DFT results

1. BSiSbN<sub>4</sub> in R3: PET-OMat-S (machine-learned potential) lowest ω<sub>opt</sub>(Γ) (< 0 if imaginary) -74.61 cm-1
2. NbVO5 in P4/nmm: HSE06 hybrid DFT theoretical bandgap 3.1 eV
3. SnSi<sub>2</sub> in P3m1: DFT-LDA (remark: doubtful: it includes the strain energy of another functional's geometry) enthalpy of formation 0.1 eV/atom
4. R-Nb<sub>2</sub>O<sub>5</sub> in C2/m: HSE06 hybrid DFT lattice constant a 12.84 Å, unit-cell parameter b 3.810 Å, length of lattice vector c 3.965 Å, crystallographic density D<sub>x</sub> 4.553 g cm⁻³, ⟨d<sub>NN</sub>⟩ 1.843 Å, interaxial angle β in the conventional cell 90.60 ° [lab value: Nb2O5 (phase not stated): density 4.55 g/cm³]
5. Fe<sub>2</sub>LaSrO<sub>5</sub> in P4/mmm: r2SCAN meta-GGA enthalpy of formation -2.5 eV/atom
6. tetragonal TiSrO<sub>3</sub>, biaxially strained by -0.75% in the (110) plane: rigid-ion Morse (force field) (remark: doubtful) volume per atom 12 Å^3/atom [lab value: unstrained TiSrO3 (I4/mcm): volume 11.84 Å³/atom (diffraction)]
7. Mo<sub>5</sub>Ge<sub>3</sub> in I4/mcm, uniaxially strained by -1.5% along [001]: GGA-PBEsol average DOS within approximately ±0.4 eV of the Fermi level 0.652 states/eV per atom, E<sub>strained</sub> − E<sub>unstrained</sub> 3.278 meV per atom, axial stress under uniaxial loading (tensile positive) -4.836 GPa
8. ZrVS<sub>2</sub>Se<sub>2</sub> in P-3m1: LDA (VWN) net magnetization 0.2 μB/atom
9. SmFe2C2 in I4/mmm, #139: HSE06 hybrid DFT net magnetization 1.1 μB/atom
10. Mg3CdS4 in P-43m: r2SCAN meta-GGA strong optical absorption onset E<sub>onset</sub> at 10 μm⁻¹ 4.313 eV, reflectivity R(λ = 589 nm) 13.76 %, index of refraction at 589 nm 2.179, imaginary part of the refractive index at 589 nm 0.000, index of refraction at 193 nm 2.784, imaginary part of the refractive index at 193 nm 1.374
11. U<sub>2</sub>N<sub>2</sub>Te in I4/mmm, +5.4% shear deformation between [100] and [001]: BEEF-vdW average DOS within approximately ±0.2 eV of the Fermi level 1.200 states/eV per atom, spin polarization P close to the Fermi level 99.89 %, largest local magnetic moment (spin contribution) 1.951 Bohr magnetons
12. ScSiSe<sub>3</sub> in P-31m: DFT-LDA (remark: doubtful) electron effective mass m* 0.92 m_e
13. HgBaKSb in P-43m: HSE06 hybrid DFT theoretical minimum direct band gap 1.514 eV
14. AuCdSb in P6<sub>3</sub>mc: r2SCAN meta-GGA average DOS within approximately ±0.2 eV of the Fermi level 0.326 states/eV per atom
15. V<sub>3</sub>CrP<sub>4</sub> in Pm, biaxially strained by +2% in the (001) plane, cell otherwise fixed: HSE06 hybrid DFT average DOS within approximately ±0.2 eV of the Fermi level 0.422 states/eV per atom, E<sub>strained</sub> − E<sub>unstrained</sub> 11.77 meV per atom, average in-plane stress (tensile positive) 6.937 GPa
16. MnIr2Ga in Fm-3m: AM05 net magnetization 1.0 μB/atom